Computed values

Q: What does r2SCAN+rVV10 give for TlBiGeTe3 in P-3m1, trigonal?
A: The density is 7.52 g/cm³, the cohesive energy is 2.92 eV/atom and the states at Fermi level is 0.137 per eV per atom.

Q: What does r2SCAN give for Mg2FeTi3N6 in C2/m?
A: The largest atomic moment is 3.55 μB, the magnetisation is 0.00 T, the size of the spin polarisation at Fermi level is 0.00 % and the lead of parallel spins over the best other order is -34 meV per magnetic atom.

Q: What does r2SCAN give for In6RuSi2O8 in Fm-3m, cubic?
A: The density is 6.43 g/cm³, the energy above competing phases is 155 meV/atom and the cohesive energy is 4.81 eV/atom.

Task: estimate the r2SCAN, against HSE06's band edges result for an interstitial Ru atom (Ru(i)) in β-HfMo2O8.
Answer: defect's donor level, below the conduction-band bottom 0.68 eV, defect's deepest level, from the nearer band edge 2.06 eV and defect's acceptor level, above the valence-band top 3.87 eV

Task: estimate the HSE06 result for Ca9In10Si12O48 in F222, orthorhombic.
Answer: calculated band gap 4.41 eV

Q: What does PBEsol give for the (110) surface plane of PdGaSn in F-43m, cubic?
A: The work function is 4.54 eV.

Q: What does SCAN give for K2NiF4-type Sr2VO4?
A: The density is 5.31 g/cm³ and the states at Fermi level is 0.24 per eV per atom.

Task: estimate the r2SCAN result for Hf5PbSnB8 in P-6m2, hexagonal.
Answer: energy of formation -0.86 eV/atom

Task: estimate the r2SCAN+U result for the (120) surface plane of orthorhombic BiFeO3.
Answer: surface energy 0.75 J/m2

Q: What does r2SCAN+rVV10 give for SrPbTe2 in P-3m1, trigonal?
A: The net moment is 0.00 μB/atom.

Task: estimate the r2SCAN result for the (101) surface plane of PtAg2 in Immm, orthorhombic (slab: large).
Answer: adsorption energy of O by r2SCAN 1.79 eV, adsorption energy of OH by r2SCAN 0.50 eV and adsorption energy of O less that of OH by r2SCAN 1.30 eV

Q: What does r2SCAN give for the (101) surface plane of Sr5NiPd2Zn2 in Pnma, orthorhombic (treated as non-magnetic)?
A: The surface energy is 0.57 J/m2.

Task: estimate the r2SCAN result for Mn2Ir3Ga in P4/mmm.
Answer: net moment 0.00 μB/atom

Task: estimate the the study of a molecule's splitting in DFT (r2SCAN, on a path from the gas that only a learned potential relaxed) result for the (211) surface of MoRe2As7 in I4/mmm (remark: on (211)).
Answer: barrier to splitting gaseous H2 in r2SCAN 0 eV

Q: What does r2SCAN give for the (101) surface plane of TlGa8Al7As16 in I-42m, tetragonal?
A: The surface energy is 0.72 J/m2.

Task: estimate the HSE06 result for P in P21/m, monoclinic.
Answer: volume 25.8 Å³/atom
When P (Cmce) is measured, the volume is 19.03 Å³/atom (293 K, diffraction).

Q: What does r2SCAN give for the (11-20) surface plane of Nb5Ge3B in P63/mcm, hexagonal?
A: The work function is 4.48 eV.

Q: What does HSE06 give for RbScTe2 in P63/mmc, hexagonal?
A: The calculated band gap is 1.64 eV.

Q: What does r2SCAN+rVV10 give for K4ZnAs2 in R-3m, rhombohedral?
A: The energy of formation is -0.57 eV/atom.

Q: What does r2SCAN give for Li2GaAlSi4As8 in P-4, tetragonal?
A: The shear modulus is 39 GPa and the Young's modulus is 97 GPa.

Task: estimate the r2SCAN result for Co7Ni2 in P-31m.
Answer: largest atomic moment 2.04 μB, magnetisation 1.73 T, size of the spin polarisation at Fermi level 71 % and lead of parallel spins over the best other order 103 meV per magnetic atom

Task: estimate the r2SCAN+U result for Li6CoAs8O24 in C2, monoclinic.
Answer: largest atomic moment 2.61 μB, magnetisation 0.00 T and lead of parallel spins over the best other order -1 meV per magnetic atom

Task: estimate the r2SCAN result for Os2GaAl3 in Amm2.
Answer: bulk modulus 206 GPa

Task: estimate the r2SCANh result for zinc-blende InAs in F-43m, cubic.
Answer: net moment 0.00 μB/atom

Q: What does r2SCAN give for ZnTeO4 in P2/c, monoclinic?
A: The density is 6.38 g/cm³ and the cohesive energy is 3.77 eV/atom.

Task: estimate the r2SCAN result for Mg6Pt5Zn2 in Fd-3m, cubic (treated as non-magnetic).
Answer: density 9.71 g/cm³, cohesive energy 3.89 eV/atom and states at Fermi level 0.279 per eV per atom

Task: estimate the r2SCAN result for AlSi29C29N in Cm, monoclinic.
Answer: net moment 0.00 μB/atom

Task: estimate the r2SCAN result for TlVO3 in P-1, triclinic.
Answer: mean surface energy of the equilibrium shape 0.21 J/m², share of the equilibrium shape on its main form of face 31 %, flatness of the equilibrium shape 1.09, elongation of the equilibrium shape 1.7, sphericity of the equilibrium shape 0.83 and formation energy of a 5 nm particle -2.065 eV per atom

Task: estimate the r2SCAN result for LaYO2 in C2/m, monoclinic.
Answer: energy of formation -3.05 eV/atom

Task: estimate the r2SCAN result for MgSc2SiO6 in P21/c.
Answer: net moment 0.00 μB/atom

Q: What does HSE06 give for RbSiTe2 in Fmm2, orthorhombic?
A: The calculated least direct gap is 2.40 eV and the calculated band gap with spin-orbit coupling is 2.19 eV.

Q: What does r2SCAN give for Cu2ZnSiTe4 in Pmn21, orthorhombic?
A: The net moment is 0.00 μB/atom.